Simulation summary

## BiTh2ON [P42/mmc]
r2SCANh results
calculated band gap: 1.05 eV

## Cu2ZnB2S5 [C2]
HSEsol results
calculated band gap: 2.76 eV

## NaLuS2 [I41/amd]
DFT-r2SCAN results
bulk modulus: 60 GPa

## ordered Zr2.5Ti0.5O [P2221], neutral O-site vacancy (V_O)
DFT-r2SCAN results
energy of a vacancy of the most electronegative element: 6.13 eV
change of the net moment by a vacancy: 0.00 μB

## Fe3AuB2 [P6/mmm]
DFT-r2SCAN results
formation energy: 0.09 eV per atom

## Nb3W3Re2C2 [P4mm], non-spin-polarized
DFT-r2SCAN results
density: 14.44 g/cm³
cohesive energy: 7.67 eV/atom
states at Fermi level: 0.29 per eV per atom

## BiTeCl [P63mc], orbitals: Bi Cl Te
r2SCAN+D4 results
calculated excess of a free layer's least direct gap over its band gap: 0.09 eV
depth of a free layer's highest filled level below the vacuum's: 6.64 eV
step in the vacuum level across a free layer: 0.98 eV
calculated excess of a free layer's band gap over the crystal's: 0.57 eV
net moment of a free layer: 0 μB per nm²

## KTlO2 [R-3m]
rev-vdW-DF2 results
magnetic moment: 0.00 μB per atom

## rock-salt EuTe
DFT-HSE06 results
calculated least direct gap: 1.24 eV

## RbCaLuSe3 [P3m1]
r2SCAN+rVV10 results
volume: 28.3 Å³ per atom

## ZrI2Cl2 [Cmmm]
DFT-PBE results
density: 3.27 g/cm³
energy above competing phases: 91 meV/atom
cohesive energy: 3.65 eV/atom

## Pa2CoP2 [P63/mmc]
DFT-r2SCAN results
formation energy: -1.25 eV per atom

## Bi2TeSe2 [Pnma]
DFT-HSE06 results
calculated least direct gap: 1.41 eV
measured: Bi2TeSe2 (alloy, R-3m): band gap = 0.25 eV (ARPES at 10-80 K)

## Pd3S4Cl2 [C2/m]
r2SCAN+rVV10 results
density: 4.73 g/cm³
energy above competing phases: 30 meV/atom
cohesive energy: 3.60 eV/atom

## K2SnSe3 [P-1]
DFT-HSE06 results
calculated band gap: 2.68 eV

## NbMoC2 [R-3m]
DFT-PBE results
bulk modulus: 318 GPa